Computed values

Sr2GaN(001) surface in Pnma
functional: DFT-r2SCAN
surface energy γ: 0.67 J/m2

V2BN in Cmcm
functional: DFT-r2SCAN
average volume per atom: 8.8 Å^3/atom

magnesium antimonate in P-31m
functional: r2SCAN+U, scaled to measurement
Mn²⁺ emission energy (r2SCAN+U): 2.11 eV

AgPd3S4 in P42/m
functional: r2SCAN+rVV10
density: 6.38 g cm⁻³
ΔE vs. competing phases: 23 meV per atom
cohesive energy (E_coh): 3.94 eV per atom
density of states at the Fermi level: 0.27 per eV per atom

Ge(SeO3)2 in P21/c
functional: DFT-HSE06
calculated E_gap: 5.77 eV
measured: band gap = 5.27 eV (powder, optical diffuse reflectance)

Hf2AlSi2(201) surface in P4/mbm
functional: DFT-r2SCAN
surface energy γ: 1.37 J/m2

BaCaTi2O6(010) surface in Amm2, slab: large
functional: the study of adsorption in HSE06+D4 (starting from r2SCAN's structures)
ΔE_H* (HSE06+D4): -0.01 eV

wolframite-type iron(II) tungstate
functional: DFT-HSE06
calculated smallest direct gap: 2.06 eV

LaIrO4 in P21/c
functional: DFT-r2SCAN
formation enthalpy: -1.95 eV per atom

ZrNiAs(112) surface in Pnma, nonmagnetic calculation
functional: DFT-r2SCAN
surface energy γ: 1.57 J/m2

GaTi8N4 in I4/m, dilute W solute
functional: DFT-r2SCAN
tungsten heat of solution: -0.15 eV
W dissolution enthalpy under solute-saturated conditions: -0.12 eV
W-induced volume change per dopant atom: -0.7 Å³

Hf2CoCuSn2 in P3m1
functional: DFT-r2SCAN
formation enthalpy: -0.36 eV per atom

NaNd5Se8(110) surface in I-4, another cut of the same face
functional: r2SCAN+rVV10
surface energy γ: 0.77 J/m2

SrZr2Rh3 in P4/mmm
functional: DFT-r2SCAN
calculated E_gap: 0.00 eV

Cu16Cd7ZnSi8S32(100) surface in Cm
functional: DFT-r2SCAN
surface energy γ: 0.25 J/m2

LaPt3 in Pm-3m
functional: DFT-r2SCAN
average volume per atom: 18.7 Å^3/atom
measured: volume = 16.91 Å³/atom (diffraction)

Zr3N2 in Immm
functional: RPBE
DFT-RPBE adsorption energy E_ads of H: -0.611 eV

chalcopyrite ZnGeAs2 in I-42d
functional: DFT-HSE06
average volume per atom: 22.8 Å^3/atom
measured: volume = 22.40 Å³/atom (diffraction)

BiHg8Cd7O16 in C2/m
functional: DFT-HSE06
formation enthalpy: -0.67 eV per atom

CaSe3 in P-421m, (100) surface
functional: DFT-r2SCAN
surface energy γ: 0.23 J/m2

AuCu3-type LaPd3(211) surface
functional: DFT-r2SCAN
surface energy γ: 1.36 J/m2

Ti3GaC2 MAX phase
functional: DFT (LDA)
formation enthalpy: -0.90 eV per atom

Li2CdSnSe4 in I-42m
functional: r2SCAN+rVV10
average volume per atom: 25.7 Å^3/atom
measured: Li2CdSnSe4 (Pna21): volume = 25.80 Å³/atom (293 K, diffraction)

GeSbSe in C2/m, (100) surface
functional: the study of adsorption in HSE06+D4 (starting from r2SCAN+rVV10's structures)
ΔE_O* (HSE06+D4): 1.08 eV
ΔE_S* (HSE06+D4): 0.85 eV
HSE06+D4 adsorption energy difference (O minus S): 0.226 eV